Simulation summary

Within GW (G0W0 from LDA), wurtzite FLi in P6₃mc, hexagonal is found to have a computed band gap of 12.92 eV. Experimentally, FLi (NaCl structure, Fm-3m) has a band gap of 13.6 eV.
A 2D form of SSeSnZn (uniaxial strain of -1% in the sheet plane, transverse to the shortest primitive vector) was studied in HSE06, where its computed band gap equals 0.66 eV.
CdI2-type I₂Mg in P3̄m1, trigonal (under +2.25% shear between [11̄00] and [112̄0]) was studied in HSE06@PBE, where its computed band gap equals 4.35 eV.
CdZn3S4 in P3m1 was studied in HSE06, where its computed band gap equals 2.82 eV. In experiments on Cd0.25Zn0.75S (alloy, P63mc), the band gap is 3.2 eV (film, optical absorption).
Within HSE06@PBE, CaO₆PbSn₂ in P4/mmm, tetragonal is found to have a computed band gap of 3.39 eV.
Within HSE06@PBE, SSeSn in P2₁/m, monoclinic is found to have a computed band gap of 1.37 eV. Experimentally, SSeSn (alloy, P-3m1) has a band gap of 1.59 eV (nanostructure, diffuse reflectance).
Within LDA, AgH4GaO4 in P2/m is found to have a computed band gap of 0.82 eV.
Nb2CAs in Pmc21 (at 4.5 GPa) was studied in r²SCAN+rVV10, where its computed band gap equals 0.00 eV. In experiments on Nb2CAs (MAX phase, P63/mmc) at ambient pressure, the band gap is 0 eV (a metal, no gap).
Within PBEsol, iron pyrite (FeS₂) is found to have a computed band gap of 0.29 eV.
GaPSZn in R3m, rhombohedral was studied in HSE06@PBE, where its computed band gap equals 2.74 eV.
Li2PdIn in F-43m (on the lattice of Li2PdAl) was studied in PBE, where its computed band gap equals 0.00 eV.
alpha-NaO₃V (+1% equibiaxial strain in (100), other strain components zero) was studied in HSE06, where its computed band gap equals 4.81 eV. In the lab, unstrained NaO3V (C2/c) shows a band gap of 3.1 eV (powder, 295 K, diffuse reflectance).
HfS₆SnZr in P3m1, trigonal was studied in rev-vdW-DF2, where its computed band gap equals 0.75 eV.
Within LDA (VWN), black As (+3% [001] uniaxial strain) is found to have a computed band gap of 0.00 eV. Measurements on unstrained As (orthorhombic, Cmce) find a band gap of 0.3 eV (approximate, electrical gap, conductivity vs temperature).
Cu in Im3̄m, cubic was studied in rev-vdW-DF2, where its computed band gap equals 0.00 eV. Experimentally, Cu (phase not stated) has a band gap of 0 eV (a metal, no gap).
Within HSE03, HfO₄Si in Cmmm, orthorhombic is found to have a computed band gap of 3.27 eV. When HfO4Si (amorphous) is measured, the band gap is 6.0 eV.
Within HSE06@PBE, N₈PbSi₅ in R3̄m, rhombohedral is found to have a computed band gap of 2.22 eV.
Cl₆Cs₄Zn in Im3̄m, cubic (under 3 GPa pressure) was studied in PBE0@PBE, where its computed band gap equals 6.23 eV.
N₄Nb₃Ru in P3m1, trigonal (biaxially strained by +1.5% in the (0001) plane) was studied in r2SCAN, where its computed band gap equals 0.00 eV.
Ru₂Ta₃ in P4/mmm, tetragonal (biaxially strained by -0.5% in the (100) plane) was studied in PBE, where its computed band gap equals 0.00 eV.
Ga5Al3S8 in P3m1 was studied in r2SCAN, where its computed band gap equals 1.52 eV.
Cu5AuSn2 in Amm2 (+0.5% biaxial strain in the (010) plane) was studied in LDA, where its computed band gap equals 0.00 eV.
Within LDA, CrNbSe₄ in Cmmm, orthorhombic is found to have a computed band gap of 0.00 eV.
W2MoSi6 in C222 was studied in HSE06, where its computed band gap equals 0.31 eV.